YRh2Si2 (space group I4/mmm), Rh 3d core level, reference: rhodium, in space group 225 by DFT-r2SCAN => XPS binding energy referenced to E$_F$ 307.62 eV, BE shift 0.42 eV, initial-state component of the XPS chemical shift 0.06 eV, final-state contribution to the CLS 0.37 eV
O$_8$V$_3$Zn (space group Cm) by r²SCAN+U => cell volume per atom 11 A^3/atom; vs experimental value: O8V3Zn (Iba2): volume = 12.44 Å³/atom (diffraction)
AlCr$_2$ (space group I4/mmm), at a temperature of 300 K by DFT-r2SCAN (remark: metallic, and in good metals electrons carry most of the heat; the lattice part leaves out scattering by electrons, so may be too high) => phonon thermal conductivity along the a axis 60 W/m-K, lattice thermal conductivity along [010] 60 W/m-K, κ$_{lat}$ (c axis) 46 W/m-K
La$_2$MoO$_8$Si (space group P2$_1$/c) by DFT-r2SCAN => highest lattice vibrational frequency 985 cm-1, maximum ω$_{LO}$(Γ) 985 cm-1, phonon band centre 387 cm-1, Θ$_D$ from the first moment of the phonon DOS 743 K, largest gap in the vibrational density of states (VDOS) 213 cm-1, phonon zero-point energy E$_{ZP}$ 72.0 meV per atom